Computed values

Within HSE06, YScAu2Ge2 in P3m1 (remark: without LO-TO splitting) is found to have a highest Γ-point phonon frequency of 240 cm⁻¹. Within MACE-MPA-0 (machine-learned potential), CsLi2CeCl6 in R-3 (remark: without LO-TO splitting) is found to have a highest Γ-point phonon frequency of 276 cm⁻¹. Within r²SCAN, corundum-type Mn2O3 in R-3c (remark: without LO-TO splitting) is found to have a highest Γ-point phonon frequency of 545 cm⁻¹. Pb5Se4Te in C2/m, no. 12 was studied in GFN1-xTB (tight binding) (remark: without LO-TO splitting), where its highest Γ-point phonon frequency equals 179 cm⁻¹. Within r²SCAN, Ir4Ni in R-3m (-3% biaxial strain in the (0001) plane, other dimensions held) (remark: without LO-TO splitting) is found to have a highest Γ-point phonon frequency of 289 cm⁻¹. Within r²SCAN+D3(BJ), ReSeTe in Pm, no. 6 (remark: without LO-TO splitting) is found to have a highest Γ-point phonon frequency of 263 cm⁻¹. Within PBEsol, FePd2Rh in I-4m2, no. 119 (at 4 GPa) (remark: without LO-TO splitting) is found to have a highest Γ-point phonon frequency of 242 cm⁻¹. NiGa2S4 in I-4 was studied in MACE-MPA-0 (machine-learned potential) (remark: without LO-TO splitting), where its highest Γ-point phonon frequency equals 313 cm⁻¹. When NiGa2S4 (trigonal layered, P-3m1) is measured, the highest zone-centre phonon is 450 cm⁻¹ (single crystal, Raman scattering).